Simulation summary

AlTi (Cmme); GGA-PBEsol (remark: doubtful: it relaxed to a cell whose proportions differ from the given one's by over 8%); DOS within ~0.2 eV of E_F: 0.924 states/eV per atom; avg. Fermi velocity v_F: 2.660 10⁵ m/s; unscreened plasma energy averaged over polarisation directions: 4.383 eV; intraband plasma frequency ω_p (E ∥ ab): 4.431 eV; Drude plasma frequency for light polarized along c: 4.284 eV; directionally averaged resistivity–mean free path product: 10.59 10⁻¹⁶ Ω m²
Mg3ZnCd2Cl6 (C2/m); GGA-PBEsol (remark: doubtful: it relaxed to a cell whose proportions differ from the given one's by over 8%); volume: 26.0 Å³/atom
Mg2Si2PSb3 (C2); GGA-PBEsol; formation energy from the elements: -0.10 eV per atom
HfSi2C3 (Imm2); r²SCAN; volume: 12.0 Å³/atom
Zn8SeTe7 (P-4m2); GGA-PBEsol (remark: doubtful: two programs disagree under PBEsol); static dielectric constant: 11.5
Tl4As3Bi (Amm2); AM05; DOS within ~0.2 eV of E_F: 0.176 states/eV per atom
LiCuInAlTe2S2 (P1); PET-OMAD-S+D3(BJ) (machine-learned potential); volume: 23.2 Å³/atom
HfNbTi2N2 (Pm); GGA-PBEsol; compression modulus: 218 GPa
ScCo2Ag (P4/mmm); GGA-PBEsol; DOS within ~0.2 eV of E_F: 0.990 states/eV per atom; avg. Fermi velocity v_F: 2.273 10⁵ m/s; electron spin polarization in an energy window around E_F: -84.85 %; polycrystalline shear modulus in the Voigt-Reuss-Hill approximation: 69.34 GPa; Young's modulus E in the Hill approximation: 180.1 GPa; C11: 218.8 GPa
Ga4AsSb3 (I-42m); HSE; calculated smallest valence-to-conduction band gap at the same k-point: 0.650 eV [experiment: GaAs0.25Sb0.75 (alloy, F-43m): band gap 0.68 eV (polycrystal, 300 K, optical)]
NaCaCO3F (P-6m2); GGA-PBEsol (remark: doubtful); m_h* (harmonic average over directions): 1.351 mₑ
Rb3Sc3Te4Se2 (C2/m); r²SCAN; m_h* (harmonic average over directions): 0.364 mₑ; highest Γ-point phonon frequency of the simulation cell: 248.4 cm-1; mixing enthalpy with respect to R-3m RbScTe2 and R-3m RbScSe2: 14.48 meV atom⁻¹
NbOClBr2 (C2), -2.4% uniaxial strain along [100]; r2SCAN+D3(BJ); a-axis lattice constant: 12.69 Å; lattice parameter b: 3.904 Å; lattice parameter c: 11.21 Å; ρ: 4.078 g/cm^3; mean nearest-neighbour distance: 2.192 Å; minimum distance from Nb to its nearest neighbors: 1.778 Å
BaMgGa2Al (I-4m2); GGA-PBEsol; formation energy from the elements: -0.39 eV per atom
Ba3Ga2WO9 (P-3m1); GGA-PBEsol; lowest q = 0 optical phonon frequency ν_opt (minus sign if imaginary): 91.94 cm-1; average high-frequency dielectric constant: 5.125; mean κ_lat (T = 300 K): 3.745 W/(m·K); phonon thermal conductivity κ_ph in the plane normal to c at 300 K: 3.575 W/(m·K); c-axis lattice thermal conductivity at 300 K: 4.083 W/(m·K); average lattice thermal conductivity of the isotopically pure crystal at 300 K: 3.753 W/(m·K)
MoGaO3 (P21/m); HSE12s (remark: not the ground state); highest spin moment of any atom: 2.007 μB
B19 VPt (Pmma); GGA-PBEsol; volume: 13.8 Å³/atom [experiment: VPt (P4/mmm): volume 14.08 Å³/atom (diffraction)]
SrAuIn2Ge (I4mm), uniaxial [110] strain of +1%; DFT-LDA; volume: 23.5 Å³/atom
Mo2CSi (Pmn2_1); MACE-MPA-0 (machine-learned potential); formation energy from the elements: -0.09 eV per atom
YPtAl (P-62m); LDA (VWN) (remark: doubtful: the average over energy may be far from the value at the Fermi level itself, and can even change the other way); DOS within ~0.2 eV of E_F: 0.641 states/eV per atom
Mg3HgS3Te (Pmm2); GW (G0W0@HSE06); calculated smallest valence-to-conduction band gap at the same k-point: 2.289 eV
MoIr2Al (P4/mmm); GGA-PBEsol; Θ_D (elastic): 460.2 K
Sc3Ru2Au (P4/mmm); r²SCAN (remark: doubtful); electrical resistivity at 300 K: 9.7 μΩ cm
NbRu3 (Pmm2); r2SCAN+SOC; formation energy from the elements: -0.08 eV per atom